First-principles data

When CsVSe2O6 (#9) is calculated with PBE+U, the lattice constant a is 5.535 Å, the lattice constant b is 9.580 Å, the lattice constant c is 14.27 Å and the β of the conventional cell is 91.30 °.

Measurements on CdSnO3 (R-3) find a band gap of 3.07 eV (ilmenite). When rhombohedral CdSnO3 is calculated with PBE0@PBE, the calculated band gap is 3.41 eV.

Experiment gives Hf (P63/mmc) a C44 of 55.7 GPa (single crystal, 300 K), a Poisson's ratio of 0.28 (polycrystal average from elastic constants), a longitudinal speed of sound of 3.67 km/s (298 K), a transverse speed of sound of 2 km/s (hcp) and a Debye temperature of 252 K (99.96% purity). We ran PET-OMat-S (machine-learned potential) on hcp Hf and found that its elastic constant C44 is 52.52 GPa, its Poisson's ratio (Hill average) is 0.267, its longitudinal speed of sound in a polycrystal is 3.727 km/s, its transverse speed of sound in a polycrystal is 2.102 km/s and its elastic Debye temperature is 246.9 K.

When TiW4 (#69) is calculated with GGA-PBEsol, the lattice constant a is 3.146 Å, the lattice constant b is 4.478 Å, the lattice constant c is 22.29 Å, the density is 16.57 g/cm³, the mean distance to the nearest neighbour is 2.723 Å and the shortest distance from W to its first shell of neighbours is 2.720 Å.

We ran GGA-PBEsol on TiAu3Al8 (C222) and found that its volume is 17.4 Å³ per atom.

We ran GGA-PBEsol on YSc3InN5 (R3m) (+3.6% biaxial strain in the (0001) plane, other dimensions held) and found that its mean distance to the nearest neighbour is 2.329 Å, its shortest distance from N to its first shell of neighbours is 2.285 Å and its longest distance from N to its first shell of neighbours is 2.403 Å.

When Ti2TaWCo8 (#160) (-1% (0001) biaxial strain) is calculated with GGA-PBE, the volume is 12.1 Å³ per atom.

We ran GGA-PBE on Pr4Mn3Ge16 (#123) and found that its formation energy is -0.30 eV per atom.

We ran GGA-PBE on Mg5ZnO6 (P2/m) (-2.4% uniaxial strain along [001]) and found that its lattice constant a is 5.243 Å, its lattice constant b is 3.029 Å, its lattice constant c is 7.204 Å, its density is 4.106 g/cm³, its mean distance to the nearest neighbour is 2.111 Å and its shortest distance from Mg to its first shell of neighbours is 2.101 Å.

When Pd5CuSn6 (#164) is calculated with PET-OMat-S (machine-learned potential), the bulk modulus is 92 GPa.

We ran vdW-DF-C09 on 1T-HfS2 (P-3m1) and found that its volume is 21.4 Å³ per atom.

Experiment gives unstrained SnO2 (P42/mnm) a volume of 11.92 Å³/atom (diffraction). When rutile SnO2 (#136) (+1% (001) biaxial strain) is calculated with MACE-MPA-0 (machine-learned potential), the volume is 12.7 Å³ per atom.